Calculated properties

formula	space group	system	lab value	method	remark	result
O8SiSn3	Immm, #71	neutral tin monovacancy (V_Sn) (site 1 of 2), 36-atom cell	-	vdW-DF-cx	-	calculated widest gap near the Fermi level 1.597 eV; calculated gap between filled and empty levels 0.000 eV
O8Sn7Zn	Amm2, #38	neutral tin monovacancy (V_Sn) (site 5 of 5), 32-atom cell	-	HISS	-	calculated widest gap near the Fermi level 1.399 eV; calculated gap between filled and empty levels 0.258 eV
MgSe2	Pnnm	neutral Mg interstitial, 24-atom cell	-	DSH	-	calculated widest gap near the Fermi level 2.322 eV; calculated gap between filled and empty levels 2.322 eV
AlAs2Ga2P	C2, #5	substitutional germanium on the gallium site (Ge_Ga) (next to 3 As and 1 P), 1 in 12	-	hybrid DFT (HSE06)	-	calculated widest gap near the Fermi level 1.377 eV; calculated gap between filled and empty levels 0.000 eV
Cd4HgTe6Zn	Cm, #8	neutral hydrogen interstitial defect (H_i), 36-atom cell	-	hybrid DFT (HSE06)	-	calculated widest gap near the Fermi level 1.075 eV; calculated gap between filled and empty levels 0.000 eV
Ba2BiTaO6 (barium bismuth tantalum oxide)	R-3, no. 148	Al atom occupying a Bi lattice site, on 1 of 4 sublattice sites	Ba2BiTaO6 (R-3): band gap = 3.2 eV (film, 40 nm, optical absorption)	r2SCAN50	doubtful: the cell isn't fully relaxed	calculated widest gap near the Fermi level 6.755 eV; calculated gap between filled and empty levels 6.755 eV
SrHfO3	Pnma	Ba substituting for Sr, 1 in 8	SrHfO3 (Pnma): band gap = 6.1 eV (film, spectroscopic ellipsometry)	DD-r2SCANH	-	calculated widest gap near the Fermi level 6.837 eV; calculated gap between filled and empty levels 6.837 eV
LiO6Pb2Tl	R3, #146	substitutional indium on the lead site (In_Pb) (site 2 of 2), 1 in 8	-	hybrid DFT (HSE06)	-	calculated widest gap near the Fermi level 0.634 eV; calculated gap between filled and empty levels 0.363 eV; net spin moment of the cell 1 μB; largest spin moment on one atom 0.206 μB
Ba2NH	P-3m1	-	-	DD-r2SCANH	-	calculated widest gap near the Fermi level 2.631 eV; calculated gap between filled and empty levels 2.631 eV
Sc2S3 (scandium(III) sulfide)	Fddd, #70	substitutional platinum on the scandium site (Pt_Sc) (site 1 of 2), 1 in 16	undoped Sc2S3 (Fddd): band gap = 2.8 eV	DFT-PBEsol	doubtful: the moment doesn't fit the electron count, so bands are partly filled on this k-mesh	calculated widest gap near the Fermi level 0.916 eV; calculated gap between filled and empty levels 0.000 eV
AlIn3N4	Pc, #7	neutral nitrogen monovacancy (V_N) (site 2 of 4), 32-atom cell	-	r2SCAN+rVV10	-	calculated widest gap near the Fermi level 1.778 eV; calculated gap between filled and empty levels 0.000 eV
Al3As6Ga5P2	Pm, #6	-	-	DD-RSH-CAM	-	calculated widest gap near the Fermi level 2.012 eV; calculated gap between filled and empty levels 2.012 eV
AgCaF3	R3c, #161	-	-	r2SCAN+rVV10	-	calculated widest gap near the Fermi level 2.736 eV; calculated gap between filled and empty levels 2.736 eV
Al3Ga4P7	R3, #146	-	-	DFT (LDA)	-	calculated widest gap near the Fermi level 1.528 eV; calculated gap between filled and empty levels 1.528 eV
AlLiPdZr	F-43m, #216	-	-	evGW0@r2SCAN	-	calculated widest gap near the Fermi level 1.215 eV; calculated gap between filled and empty levels 1.215 eV
PtS	P42/mmc	Ge substituting for S, 1 in 16	undoped PtS (P42/mmc): optical gap = 1.4 eV (at an unstated temperature, by diffuse reflectance)	DD-r2SCANH	doubtful: the moment doesn't fit the electron count, so bands are partly filled on this k-mesh	calculated widest gap near the Fermi level 0.552 eV; calculated gap between filled and empty levels 0.000 eV; net spin moment of the cell 1 μB; largest spin moment on one atom 0.120 μB
chalcopyrite copper aluminum diselenide	I-42d, #122	-	band gap = 2.67 eV (chalcopyrite)	hybrid DFT (HSE06)	-	calculated widest gap near the Fermi level 2.276 eV; calculated gap between filled and empty levels 2.276 eV
Cd6MgSe3Te4	R3m, #160	neutral tellurium monovacancy (V_Te) (site 2 of 4), 42-atom cell	-	hybrid DFT (HSE06)	-	calculated widest gap near the Fermi level 1.354 eV; calculated gap between filled and empty levels 1.354 eV
MgSe2TeZn2	P3m1, #156	neutral tellurium antisite on the selenium site (Te_Se) (site 3 of 4), 48-atom cell	-	hybrid DFT (HSE06)	-	calculated widest gap near the Fermi level 1.411 eV; calculated gap between filled and empty levels 1.411 eV
GaIn2N3	Cc, #9	substitutional zinc on the gallium site (Zn_Ga), 1 in 6	-	r2SCAN+rVV10	-	calculated widest gap near the Fermi level 0.507 eV; calculated gap between filled and empty levels 0.000 eV
KBPO4F	Cc	neutral P vacancy, 48-atom cell	-	PBEsol+D3(BJ)	-	calculated widest gap near the Fermi level 3.727 eV; calculated gap between filled and empty levels 0.095 eV
Ga2SSe2	Cc	neutral Se vacancy (site 1 of 2), 30-atom cell	-	DFT (r2SCAN)	-	calculated widest gap near the Fermi level 1.765 eV; calculated gap between filled and empty levels 1.765 eV
Mg3O8Zn5	R3m, #160	-	-	TPSSh	-	calculated widest gap near the Fermi level 2.107 eV; calculated gap between filled and empty levels 2.107 eV
Au3NbTe4	P-43m, #215	-	-	hybrid DFT (HSE06)	-	calculated widest gap near the Fermi level 1.609 eV; calculated gap between filled and empty levels 1.609 eV